rock salt BaTe was studied in GGA-PBE, where its mean atomic volume equals 44.3 A^3/atom. As measured, it has a volume of 42.62 Å³/atom (diffraction). BaSrZr₂S₆ (P-6m2, No. 187) (at a pressure of 2 GPa) was studied in PET-OMAD-S (machine-learned potential), where its mean atomic volume equals 22.9 A^3/atom. TaCoSi2 (Pmmm) was studied in PET-OMat-S (machine-learned potential), where its mean atomic volume equals 13.3 A^3/atom. Within GGA-PBEsol, RbNaLi₂Cl₆ (Pmm2, No. 25) is found to have a mean atomic volume of 23.2 A^3/atom. WAg (Pmma, No. 51) was studied in PET-OMAD-S (machine-learned potential), where its mean atomic volume equals 16.0 A^3/atom. Hf₃S₂Se₂Te₂ (C2/m, No. 12) was studied in DFT-LDA, where its mean atomic volume equals 25.0 A^3/atom. PbZnSeTe (R3m, No. 160) was studied in GGA-PBE, where its mean atomic volume equals 27.1 A^3/atom. Within GGA-PBEsol, NaFeN (P6₃mc, No. 186) is found to have a mean atomic volume of 12.4 A^3/atom. In₃GaAs₂P₂ (P-4m2, No. 115) was studied in GGA-PBE, where its mean atomic volume equals 26.5 A^3/atom. TiRuO₄ (P-42₁m, No. 113) (-1% [001] uniaxial strain) was studied in r²SCAN, where its mean atomic volume equals 10.4 A^3/atom. LaIn₃ (Pm-3m, No. 221) was studied in AM05, where its mean atomic volume equals 26.3 A^3/atom. GeSi₂O₆ (C2, No. 5) was studied in GGA-PBE, where its mean atomic volume equals 13.7 A^3/atom.